compound & space group & method & result & measured \\
\hline
ZnTe & F-43m & r2SCAN & atomic volume 28.6 Å3/atom & volume 28.22 Å³/atom (diffraction) \\
BeSnP2 & I-42d & ensemble Monte Carlo (on r²SCAN's valleys corrected by HSE06) & drift velocity of electrons in an electric field of 100 kV/cm 1.14 10⁷ cm/s & - \\